First-principles data

- trigonal Ga3AsSb2 (P3m1), +1.2% uniaxial strain along [1-100]: PBEsol average strain perpendicular to the loading direction -0.296 %
- trigonal ordered Hf0.5Zr0.5S0.5Se1.5 (P3m1), +0.75% biaxial strain in the (0001) plane: PBE+D3(BJ) strain energy 1.118 meV/atom, direction-averaged in-plane stress σ_ip (positive for tension) 1.048 GPa
- NbW2MoSe8 (P3m1), -2.4% biaxial strain in the (0001) plane: PBE+D3(BJ) theoretical band gap 0.0 eV
- monoclinic ordered In0.5Ga1.5O3 (Cm), at 12 GPa: PBE+D3(BJ) (remark: doubtful) harmonic mean of the directional hole effective masses 0.926 mₑ
- monoclinic MgSnO3 (Cm): PBE D_calc 5.186 g/cm^3, ⟨d_NN⟩ 2.007 Å, cell parameter a 12.99 Å, unit-cell parameter b 3.214 Å, cell parameter along the c axis 5.903 Å, ∠(a, c) of the conventional cell 96.82 degrees
- tetragonal Ca2ZnN2 (I4/mmm), +1.6% biaxial strain in the (001) plane: PET-MAD-S 1.6 (machine-learned potential) average volume per atom 16 Å3/atom [experiment: unstrained Ca2ZnN2 (I4/mmm): volume = 16.26 Å³/atom (diffraction)]
- MgSiN2 (P3m1): LDA theoretical band gap 1.8 eV [experiment: MgSiN2 (Pna21): band gap = 5.6 eV (X-ray emission and absorption)]
- Pd4Se (P-421c), +0.5% uniaxial strain along [001]: r2SCAN average volume per atom 16 Å3/atom
- ScGe2SbSe5, atomically thin sheet, -3% biaxial strain in its plane: PBEsol (remark: doubtful) electron affinity 4.0 eV
- Sr2ZrSnO6 (C2/m): rigid-ion Morse (force field) average volume per atom 14 Å3/atom
- tetragonal Al2Pt (I4/mcm): LDA ΔE_f -0.7 eV/atom [experiment: Al2Pt (Fm-3m): formation enthalpy = -252 kJ/mol, or -0.8706 eV/atom (quoted from the de Boer and Pretorius compilations)]
- tetragonal Fe3Co2Ni (P4/mmm), +3% uniaxial strain along [001], other dimensions held: PBE largest local magnetic moment (spin contribution) 2.743 μ_B